| Formula | Space group | Case | Method | Remark | Electron work function [eV] | experiment |
|---|---|---|---|---|---|---|
| (111)-oriented δ′-LiAl3 surface | Pm-3m | 16.3 Å thick layer | PBE+D3 | - | 4.09 | - |
| PtNiGeSi | P21/m | (010) surface, 5.4 Å film | DFT-PBE | - | 4.69 | - |
| (110)-oriented Heusler NbRu2Al surface | - | 6.5 Å thick layer | DFT-r2SCAN | - | 4.54 | - |
| (100)-oriented Co2HfSi2 surface | I4/mmm | 3.7 Å thick layer | PW91 | - | 4.48 | - |
| (110)-oriented FeCoPd2 surface | Pmmm | 6.6 Å thick layer | DFT-r2SCAN | - | 4.73 | - |
| Ga | Cmce | (001) surface, 11.2 Å film | DFT-PBEsol | - | 4.15 | Ga (Cmce): work function = 4.2 eV |
| L12 NbZn3 | Pm-3m | (111) surface, 4.5 Å film | DFT-r2SCAN | - | 4.30 | - |
| (110)-oriented CsCl-type CoAl surface | - | 16.2 Å thick layer | DFT-PBE | - | 4.86 | - |
| (110)-oriented Li3In surface | Fm-3m | 9.4 Å thick layer | DFT-PBE | - | 3.60 | - |
| PtNiAl2 | Pmmm | (110) surface, 8.5 Å film | DFT-PBE | - | 4.77 | - |
| (111)-oriented L12 YIn3 surface | - | 10.5 Å thick layer | rVV10 | - | 4.16 | - |
| Pt2Ni | - | thin (0001)-oriented layer, parent-cubic {111} orientation, thickness of about 13 Å, with replacement of the outermost platinum by iridium | DFT-PBEsol | - | 5.66 | - |
| GaSe | - | V_Ga⁰ defect in a sheet, cell size N_atoms = 36 | DFT-HSE06 | doubtful | 6.08 | - |
| (001)-oriented rutile IrO2 surface | - | 4.7 Å thick layer | DFT-PBE | - | 4.70 | - |
| GeBi2I2 | R-3m | sheet, 2 layers | PBE+D3(BJ) | - | 4.71 | - |
| (110)-oriented InLiO surface | P4/mmm | 6.2 Å thick layer | DFT (LDA) | - | 4.12 | - |